Formula; Symmetry; System; Functional; Remark; Valence band maximum below the vacuum level [eV]; experiment
BiSbSe3; R3m; sheet, 1 layer; optB86b-vdW; -; 5.82; -
rhombohedral CNH6F; R3m, no. 160; two-dimensional structure, 1L; LDA; doubtful; 8.15; -
tetragonal BeZnSe2; I-42d, no. 122; (110) surface plane, 5.8 Å slab; HSE06@PBE; -; 6.58; -
orthorhombic CdZn2O3; Imm2, no. 44; (010) surface plane, 20.4 Å slab; revPBE; -; 5.92; -
KLaC2O6; Pmn21; (100) surface, 7.7 Å film; PBEsol; -; 5.75; -
trigonal InGaNAs; P3m1, no. 156; (11-20) surface plane, 5.6 Å slab; PBE; -; 4.79; -
Bi4S3Te3; -; two-dimensional structure; LAK; -; 5.68; -
rhombohedral moly disulfide; -; two-dimensional structure, 4-layer-thick film; HSE06@PBE; doubtful: the step to a band edge, which was taken from another method's bands, may not hold here; 5.23; MoS2 (2H monolayer, P63/mmc): ionisation energy = 6.02 eV (monolayer, UPS)
tetragonal ScAlN2; P4/mmm, no. 123; (110) surface plane, 10.7 Å slab; r2SCAN+D3(BJ)-ATM; -; 3.74; -
germanium(IV) oxide; -; film, in (001) orientation,, roughly 7 Å in thickness, outermost Ge sites occupied by Sn; HSE06@PBE; -; 7.07; -
diamond (carbon); -; (111) surface plane, H-capped slab of thickness 14.4 Å; r²SCAN; -; 3.53; -
r-boron nitride; -; two-dimensional structure, 4-layer-thick film; HSE06@PBE; doubtful; 6.29; -